Ba<sub>4</sub>Ge<sub>3</sub>S<sub>9</sub>Cl<sub>2</sub> (P6<sub>3</sub>) by LAK → formation energy per atom -1.64 eV per atom
α-InCl (P213) by PET-MAD (a learned potential that was trained on r2SCAN), at its own relaxed structure and not DFT's → formation energy per atom -0.98 eV per atom [expt.: formation enthalpy -186.2 kJ/mol (cubic, 298 K)]
Na2CdGe2S6 (Cc) by PBE+D3 → lattice parameter a 7.205 Å, unit cell dimension b 12.610 Å, c 11.529 Å, unit-cell angle β 98.48 deg
niter (potassium nitrate) by B3LYP → low-frequency dielectric constant 4.7 [expt.: static permittivity 5 (293 K)]
monoclinic cupric fluoride by vdW-DF-cx → volume per atom 11.7 Å3/atom [expt.: volume 11.57 Å³/atom (diffraction)]
gadolinium orthoferrite (GdFeO3) by PBEsol+U, on the crystal relaxed again in that, with a U of 3.5 eV on Fe → maximum Gamma-point phonon wavenumber with the LO-TO correction 621 cm^-1
zircon-type ytterbium orthovanadate by optB88-vdW → volume per atom 13.2 Å3/atom [expt.: volume 12.87 Å³/atom (diffraction)]
sulvanite Cu<sub>3</sub>VS<sub>4</sub>, geometry: r2SCAN by DD-r2SCANH with spin-orbit coupling → calculated band-gap energy 2.14 eV [expt.: band gap 1.3 eV (infrared absorption edge)]
rocksalt strontia (Fm-3m), geometry: r2SCAN by B3LYP → calculated band-gap energy 5.22 eV [expt.: band gap 5.8 eV]
Rh<sub>2</sub>Si (Pnma) by DFT (LDA) → Rh spin moment 0.00 μ_B
GdPdBi (F-43m) by r2SCAN0 → calculated minimum direct energy gap 1.24 eV [expt.: band gap 0.07 eV (polycrystal, thermal activation of resistivity above room temperature)]
cuprous chromite (R-3m) by LAK → formation energy per atom -1.89 eV per atom [expt.: formation enthalpy -670.8 kJ/mol (delafossite 3R, powder, 298 K, third-law analysis of literature emf data with measured heat capacity)]
orthorhombic zinc monoarsenide by revPBE+D3 → lattice parameter a 5.605 Å, unit cell dimension b 7.181 Å, c 7.442 Å [expt.: a = 5.673, b = 7.275, c = 7.557 Å (300 K, diffraction, on the paper's own axes)]
Sr2CuO2Cl2 (I4/mmm) by r2SCANh (remark: in its own antiferromagnetic order) → magnetic moment per atom 0.00 Bohr magnetons per atom
RbBa<sub>2</sub>P<sub>5</sub>O<sub>15</sub> (Pc), geometry: r2SCAN by r2SCANh → calculated band-gap energy 6.89 eV
trigonal selenium by DFT (LDA) → volume per atom 23.0 Å3/atom [expt.: volume 26.10 Å³/atom (diffraction)]